AM05 run on Zr10AlSi6Sn (space group #162) finished: density of states within about 0.4 eV of the Fermi level = 0.617 states/eV per atom
WC run on GaN (space group #194) finished: volume = 10 Å³/atom [experiment: GaN (P63mc): volume 11.52 Å³/atom (diffraction)]
r²SCAN run on SiWO5 (space group #107) finished: volume = 15 Å³/atom
PET-MAD-S 1.6 (machine-learned potential) run on CdHgSTe (space group #123) finished: lowest optical phonon at the zone centre (negative if imaginary) = -43.19 cm⁻¹
r²SCAN+rVV10 run on Pb2ZrSnO6 (space group #123) (remark: doubtful: it includes the strain energy of another functional's geometry) finished: formation energy = -2.3 eV/atom
DFT-LDA run on MgCd3O4 (space group P3m1), -1% uniaxial strain along [0001] finished: lattice constant a = 3.480 Å, lattice constant c = 11.21 Å, density = 6.011 g/cm³, mean distance to the nearest neighbour = 2.084 Å, shortest distance from Cd to its first shell of neighbours = 2.148 Å, longest distance from Cd to its first shell of neighbours = 2.182 Å
PBE+D3 run on Sr2HgGa2O6 (space group R-3m), on the lattice of Ba2HgGa2O6 (remark: doubtful) finished: hole mass (harmonic mean over directions) = 1.288 m_e
SevenNet-0+D3(BJ) (machine-learned potential) run on YSc2AlN4 (space group #119), -0.75% uniaxial strain along [100] finished: energy relative to the unstrained cell = 0.580 meV/atom, uniaxial stress, positive in tension = -2.170 GPa
PBE+D3(BJ) run on ScSbSe2Te (space group #160) finished: bulk modulus = 43 GPa
DFT-LDA run on PbAl2HfO6 (space group #123) finished: formation energy = -3.0 eV/atom
SCAN run on BaCaFe2O6 (space group #123), no spin (remark: doubtful: it includes the strain energy of another functional's geometry) finished: energy relative to the ferromagnetic start = 1497 meV per Fe atom
r²SCAN run on Sn2PtS3Se3 (space group #8), +0.8% biaxial strain in the (001) plane finished: calculated band gap = 1.2 eV
PW91 run on cubic BaTiO3 (space group #221) (remark: doubtful) finished: hole mass (harmonic mean over directions) = 1.215 m_e
GGA-PBE run on ordered Sn0.125Si0.875C (space group #160), -1% uniaxial strain along [0001] finished: calculated band gap = 0.3 eV
MACE-MPA-0 (machine-learned potential) run on face-centered cubic Mg finished: shear modulus (Hill average) = 14.63 GPa, Young's modulus (Hill average) = 38.46 GPa, elastic constant C11 = 45.55 GPa, elastic constant C12 = 29.07 GPa, elastic constant C44 = 21.48 GPa, Poisson's ratio (Hill average) = 0.315 [experiment: Mg (P63/mmc): Poisson's ratio 0.291; Mg (hcp, P63/mmc): shear modulus 17.3 GPa (polycrystal); Mg (hexagonal, P63/mmc): Young's modulus 45 GPa]
r²SCAN run on Sr3WO6 (space group #148) finished: formation energy = -3.0 eV/atom
PBE+D3(BJ) run on TiSnSe4 (space group #156), +2.25% uniaxial strain along [0001], other dimensions held finished: lowest optical phonon at the zone centre (negative if imaginary) = 19.38 cm⁻¹
GGA-PBEsol run on Zn3SeTe2 (space group #119) finished: volume = 26 Å³/atom
GGA-PBE run on Rh2CoZn5 (space group #2) finished: magnetic moment = 0.0 μB/atom
GGA-PBEsol run on NbSn2Te6 (space group C2/m) finished: formation energy = -0.2 eV/atom
r²SCAN+rVV10 run on PtPd2Ni3Si3 (space group #6), +1% biaxial strain in the (001) plane finished: density of states within about 0.2 eV of the Fermi level = 0.232 states/eV per atom
GGA-PBEsol run on BiTe (space group R-3m), +1.5% biaxial strain in the (0001) plane finished: volume = 32 Å³/atom [experiment: unstrained BiTe (P-3m1): volume 33.94 Å³/atom (diffraction)]
GGA-PBE run on Pb2SnO4 (space group #135), at 2 GPa (remark: doubtful) finished: hole mass (harmonic mean over directions) = 1.258 m_e
HSE06@PBE run on Zr3Ge3N8 (space group #146) finished: calculated smallest direct gap = 2.375 eV